Computed values

Au5AgP (space group P4/mmm) by PET-OMat-S (machine-learned potential) → lowest optical phonon frequency at Γ (imaginary shown as negative) 47.66 cm^-1
hexagonal Cu7Ir (space group P-6m2) by SevenNet-0 (machine-learned potential) → second-order elastic constant C44 11.32 GPa, Poisson's ratio νH in the Hill approximation 0.397
rhombohedral Cd3PbTe4 (space group R3m), in the PbZn3Te4 lattice by HSE06 → avg. NN distance rNN 2.744 Å, average distance from the Cd site to its 4 nearest neighbors 2.713 Å
orthorhombic CoMoTaTi (space group Imm2) by vdW-DF-cx (remark: doubtful: it includes the strain energy of another functional's geometry) → formation energy -0.07 eV atom⁻¹
hexagonal CoReSi (space group P-62m) by MACE-MPA-0 (machine-learned potential) → arithmetic mean of the Voigt and Reuss shear moduli 111.7 GPa, Hill-averaged Young's modulus 291.9 GPa, second-order elastic constant C11 398.1 GPa, second-order elastic constant C12 171.1 GPa, second-order elastic constant C13 201.6 GPa, second-order elastic constant C33 319.4 GPa
rhombohedral PbSnAs2 (space group R3m), [11-20], [1-100] shear strain component = +2.4% by TPSS → density of states N(E) averaged over approximately EF ± 0.2 eV 0.462 states/eV per atom, ⟨vF⟩ 7.603 10⁵ m/s
monoclinic Cu7Pd3 (space group C2/m), under uniaxial strain of +2.4% in the [001] direction by MACE-MPA-0 (machine-learned potential) → volume 13.2 A^3/atom
TaMoNiAl9 (space group R3), at 5 GPa by r2SCAN → volume 14.5 A^3/atom
orthorhombic Pt8Nb3Zr (space group Immm) by r2SCAN → volumetric mass density 16.16 g/cc, avg. NN distance rNN 2.739 Å, lattice parameter a 4.830 Å, lattice parameter b 8.488 Å, c 9.682 Å, average distance from the Zr site to its 10 nearest neighbors 2.826 Å
MgCeCu2 (space group P63/mmc) by PBEsol → formation energy -0.06 eV atom⁻¹
NiCu4Al5 (space group P3m1) by r2SCAN → volumetric mass density 5.630 g/cc, avg. NN distance rNN 2.535 Å, lattice parameter a 2.727 Å, c 20.51 Å, average distance from the Cu site to its 12 nearest neighbors 2.637 Å
tetragonal LaSb (space group P4/mmm) by N12 → volume 28.7 A^3/atom [experiment: LaSb (Fm-3m): volume 34.17 Å³/atom (diffraction)]
hexagonal NiBaO3 (space group P63mc), +1% (10-10) biaxial strain by r2SCAN (remark: doubtful) → strain energy 1.554 meV per atom, average in-plane stress (tensile positive) 2.151 GPa
tetragonal CoLaAs (space group I41md), in the LaPtAs lattice by PBEsol → density of states N(E) averaged over approximately EF ± 0.2 eV 1.034 states/eV per atom, degree of spin polarisation around EF -34.59 %, arithmetic mean of the Voigt and Reuss shear moduli 29.23 GPa, Hill-averaged Young's modulus 74.29 GPa, second-order elastic constant C11 88.93 GPa, second-order elastic constant C12 27.62 GPa
monoclinic RuNaO3 (space group P21/m) by TASK → total magnetic moment per atom 0.20 μB per atom
monoclinic Sn4Ni3 (space group C2/m), under uniaxial strain of -3.6% in the [100] direction by SevenNet-l3i5 (machine-learned potential) → volume 18.0 A^3/atom [experiment: unstrained Sn4Ni3 (C2/m): volume 17.86 Å³/atom (diffraction)]